As measured, ThFe5 (P6/mmm) has a volume of 15.34 Å³/atom (diffraction). Calculations on ThFe5 (space group P6/mmm) with r2SCAN yield a volume per atom of 15.2 Å³/atom.

Calculations on TlHfTe2 (space group R-3m) with r2SCAN yield a volume per atom of 31.7 Å³/atom.

With r2SCAN+rVV10, we obtain for Mg3MnTe4 (space group P-3m1) a volume per atom of 25.7 Å³/atom.

Calculations on ScTi9N9 (space group P-1) with r2SCAN yield a volume per atom of 10.1 Å³/atom.

Calculations on benitoite-type BaSi4O9 with r2SCAN0 yield a volume per atom of 12.1 Å³/atom.

With r2SCAN+rVV10, we obtain for MgCdSe2 (space group P-4m2) a volume per atom of 27.2 Å³/atom.

With r2SCAN, we obtain for Sr2ZnIrO6 (space group I4/m) a volume per atom of 12.4 Å³/atom.

In experiments on NdOF (R-3m), the volume is 14.74 Å³/atom (diffraction). Calculations on rhombohedral neodymium oxyfluoride with rev-vdW-DF2 yield a volume per atom of 14.9 Å³/atom.

In the lab, Sr2TbRuO6 (P21/c) shows a volume of 13.80 Å³/atom (diffraction). Calculations on double perovskite Sr2TbRuO6 with r2SCAN yield a volume per atom of 13.8 Å³/atom.

Calculations on θ-Fe4Al13 with r2SCAN yield a volume per atom of 14.1 Å³/atom.

With r2SCAN, we obtain for K3AuTe (space group Cmcm) a volume per atom of 39.9 Å³/atom.

With r2SCAN, we obtain for CdAl4As4S (space group Cm) a volume per atom of 23.3 Å³/atom.